Task: estimate the r2SCAN result for FeNi2Te4 (C2/m) (under 2.5 GPa).
Answer: lattice constant a 12.34 Å, cell length b 3.871 Å, unit-cell parameter c 6.584 Å, mass density 8.354 g/cm^3, average nearest-neighbour interatomic distance 2.551 Å and minimum first-shell distance around Te 2.540 Å

Task: estimate the HSE06 result for CdMgY2 (P4mm).
Answer: density of states within about 0.2 eV of the Fermi energy 0.741 states/eV per atom and average Fermi velocity 4.631 10⁵ m/s

Q: What does r2SCAN-L give for AsGa3P2 (P3m1) (+3% equibiaxial strain in (0001))?
A: The energy relative to the unstrained structure is 24.43 meV/atom and the average in-plane stress (σ_xx + σ_yy)/2 (tensile > 0) is 5.003 GPa.

Task: estimate the HLE16 result for AlCu2GaSe2Te2 (C2).
Answer: hole effective mass (harmonic mean over directions) 0.457 mₑ

Q: What does r2SCAN give for Ga2N5ScY2 (R3m)?
A: The calculated band gap E_g is 1.80 eV.

Q: What does HSE06+D3(BJ) give for S6SnTiZr (P3m1)?
A: The average volume per atom is 20.3 Å^3/atom.

Task: estimate the rMS-RPBEl result for HfZn3 (I4/mmm).
Answer: calculated band gap E_g 0.00 eV

Task: estimate the r2SCAN result for SSe5Sn7Te (R3m) (remark: doubtful: the gap is so narrow that the bands may be inverted).
Answer: hole effective mass (harmonic mean over directions) 0.236 mₑ

Q: What does PBEsol give for CdHg3Te4 (I-42m) (under 2 GPa) (remark: without LO-TO splitting)?
A: The highest optical phonon frequency at Γ is 163 1/cm.

Q: What does PBEsol give for AlSe (Immm)?
A: The average volume per atom is 19.7 Å^3/atom.

Q: What does PBEsol give for Ag7Ir (Fm-3m) (under biaxial strain of +3% in the (001) plane, other dimensions fixed)?
A: The density of states within about 0.2 eV of the Fermi energy is 0.416 states/eV per atom, the energy relative to the unstrained structure is 24.73 meV/atom and the average in-plane stress (σ_xx + σ_yy)/2 (tensile > 0) is 7.457 GPa.

Q: What does MS1 give for ZnO (F-43m)?
A: The average volume per atom is 12.1 Å^3/atom.
As measured, ZnO (P63mc) has a volume of 11.80 Å³/atom (diffraction).

Task: estimate the PBEsol result for TaNi2Si2 (I4/mmm) (on the lattice of HfNi2Si2).
Answer: lowest zone-center optical phonon frequency (negative if imaginary) 92.79 1/cm

Task: estimate the WC result for Sr2AuP (Fm-3m).
Answer: hole effective mass (harmonic mean over directions) 0.168 mₑ

Task: estimate the PBEsol result for AuBr3Rb4 (Cmmm).
Answer: average electronic part of the relative permittivity 2.862 and directionally averaged long-wavelength refractive index 1.692

Task: estimate the GAM result for BiSb3S4Te2 (Cm).
Answer: conduction-band effective mass 0.37 mₑ